C$_8$H$_8$OS$_2$ (#4) by r²SCAN+rVV10 -> cell volume per atom 10.2 Å^3/atom [lab value: volume 10.84 Å³/atom (300 K, diffraction)]
Y(OH)$_2$Cl (#11) by r²SCAN+rVV10 -> cell volume per atom 11.6 Å^3/atom
CoSbTe$_3$ (#62) by r²SCAN+rVV10 -> cell volume per atom 26.2 Å^3/atom
BaMgAu$_2$Al (#119) by r2SCAN -> cell volume per atom 24.1 Å^3/atom
YCo$_4$P$_2$ (#136) by r2SCAN -> cell volume per atom 12.9 Å^3/atom
Ca$_3$Pt$_4$Zn$_4$ (#71) by r2SCAN -> cell volume per atom 19.0 Å^3/atom
Ba$_5$Sr$_2$Au$_2$ (#164) by r2SCAN -> cell volume per atom 53.2 Å^3/atom
Ag$_5$Zn$_4$Ga (#123) by r2SCAN -> cell volume per atom 15.8 Å^3/atom
K$_2$Hg$_2$(SO$_3$)Cl$_4$ (#11) by r2SCAN -> cell volume per atom 23.1 Å^3/atom
Tl$_3$AgTe$_2$Se$_6$ (#12) by r²SCAN+rVV10 -> cell volume per atom 27.0 Å^3/atom
TiCoCuSn (#216) by r2SCAN -> cell volume per atom 14.3 Å^3/atom
SrPt2AlSn (P21/m) by r2SCAN -> cell volume per atom 21.6 Å^3/atom
Pa$_2$SI$_8$ (#12) by r²SCAN+rVV10 -> cell volume per atom 47.8 Å^3/atom
FeCo$_7$ (#47) by r2SCAN -> cell volume per atom 10.9 Å^3/atom
ZrAg$_5$ (#12) by r2SCAN -> cell volume per atom 18.0 Å^3/atom
YPt$_3$Ga$_6$ (#11) by r2SCAN -> cell volume per atom 17.5 Å^3/atom
BaPt$_2$SbAs (#11) by r2SCAN -> cell volume per atom 22.8 Å^3/atom
MgNi$_2$Ga$_2$ (#127) by r2SCAN -> cell volume per atom 13.5 Å^3/atom
Hf2TiNi3PdAs4 (Pm) by r2SCAN -> cell volume per atom 15.9 Å^3/atom
TlSc$_3$(BO$_3$)$_4$ (#155) by r2SCAN -> cell volume per atom 10.8 Å^3/atom
Y2Ru5Al9 (I4/mmm) by r2SCAN -> cell volume per atom 15.7 Å^3/atom
YCuS2 (P-421m) by r2SCAN -> cell volume per atom 20.5 Å^3/atom [lab value: YCuS2 (Pnma): volume 21.06 Å³/atom (diffraction)]
La6Rh2PtN (R3) by r2SCAN -> cell volume per atom 28.2 Å^3/atom
LaHoH$_2$I$_4$ (#187) by r²SCAN+rVV10 -> cell volume per atom 28.0 Å^3/atom